First-principles data

At the hybrid DFT (HSE06) level, KCuMoS4 in I-4 shows a calculated band gap of 1.88 eV.

At the r²SCAN+U level, NaW2O6 in Cmcm shows a net moment of 0.01 μB/atom.

According to r²SCAN+rVV10, La2PCl2 in P-3m1 has a net moment of 0.00 μB/atom.

According to hybrid DFT (HSE06), Cs2NaInF6 double perovskite has a volume of 18.1 Å³/atom. In the lab, it shows a volume of 17.65 Å³/atom (diffraction).

According to DFT (r2SCAN), La2YZr2Si4 in P2_1/c has a density of 5.38 g/cm³, a cohesive energy of 5.49 eV/atom and a states at Fermi level of 0.68 per eV per atom.

According to r²SCAN+rVV10, Ni5Ga2Te4 in P-3m1 has an energy of formation of -0.24 eV/atom.

At the DFT (r2SCAN) level, InPaF6 in I4 shows a volume of 17.5 Å³/atom.

According to DFT (PBE), V3Re5 in Cmmm has a density of 15.74 g/cm³, an energy above competing phases of 51 meV/atom, a cohesive energy of 7.13 eV/atom and a states at Fermi level of 0.84 per eV per atom.

According to r²SCAN+rVV10, tritin tetroxide (Sn3O4) in P2_1/c has a density of 6.17 g/cm³, an energy above competing phases of 25 meV/atom and a cohesive energy of 4.76 eV/atom.

At the DFT (r2SCAN) level, LiMgAuSn in F-43m (spin polarisation off) shows a volume of 18.2 Å³/atom. In experiments on LiMgAuSn (F-43m), the volume is 16.89 Å³/atom (diffraction).

At the r²SCAN+rVV10 level, Y(CO3)(OH)·H2O in P21 shows a volume of 9.6 Å³/atom.

At the DFT (r2SCAN) level, Cs4AuTlSn3 in Cc shows a volume of 43.7 Å³/atom.

At the PBE+U level, LiMn2ReO6 in R3 shows an energy of formation of -2.08 eV/atom.

At the r²SCAN+U level, Cs4Cr3Br2Cl10 in Cm shows a volume of 29.2 Å³/atom.

According to r²SCAN+rVV10, CsCrSe2 in R-3m has a largest atomic moment of 3.02 μB, a magnetisation of 0.00 T and a lead of parallel spins over the best other order of -1 meV per magnetic atom.

According to r²SCAN+U, LiFe2AsO6 in Pmn2_1 has an energy above competing phases of 12 meV/atom.

At the DFT (r2SCAN) level, FeCoP in Pnma shows a magnetisation μ0M in r2SCAN of 0.77 T.

At the r²SCAN+rVV10 level, ordered CuI0.25Br0.75 in Amm2 shows a volume of 23.7 Å³/atom.

At the r²SCAN+rVV10 level, RbMn3CrO8 in P2/m (remark: the magnetic order is undecided) shows a net moment of 0.46 μB/atom.

According to r²SCAN+rVV10, Cs2AgTaS4 in C2 has a net moment of 0.00 μB/atom.

At the r²SCAN+rVV10 level, Cs3FeO3 in Amm2 shows a net moment of 0.00 μB/atom.

At the DFT (r2SCAN) level, Pr3ZnBi5 in P63/mcm (remark: 4f levels left out) shows a calculated band gap of 0.00 eV.

According to DFT (PBE), Fe2Zr3Ta2O13 in Cm has a density of 5.78 g/cm³, an energy above competing phases of 75 meV/atom and a cohesive energy of 6.94 eV/atom.

According to DFT (r2SCAN), CsK4AuSn4 in I-4 has a volume of 41.3 Å³/atom.

At the DFT (PBE) level, Nb3Co4Sb4 in P-43m shows a density of 7.94 g/cm³, a cohesive energy of 4.98 eV/atom and a states at Fermi level of 0.99 per eV per atom.

According to r²SCAN+U, Lu3CrO6 in R-3 has a calculated least direct gap of 3.34 eV.

At the r²SCAN+rVV10 level, Ra2CdAs2 in Pnma shows a bulk modulus of 32 GPa.

According to hybrid DFT (HSE06), Ba14Tm5TaO24 in R-3 has a volume of 17.9 Å³/atom.

At the DFT (r2SCAN) level, LiZr2Tc in P4/mmm shows a density of 6.32 g/cm³, a cohesive energy of 4.90 eV/atom and a states at Fermi level of 0.793 per eV per atom.

At the hybrid DFT (HSE06) level, rubidium hexafluorobismuthate (RbBiF6) in Fm-3m shows a calculated band gap of 5.72 eV.

At the DFT (r2SCAN) level, a (001) slab of YZrSb in I4/mmm shows a surface energy of 0.88 J/m2.

At the r²SCAN+rVV10 level, LiCoCl2 in R-3m shows a volume of 15.9 Å³/atom.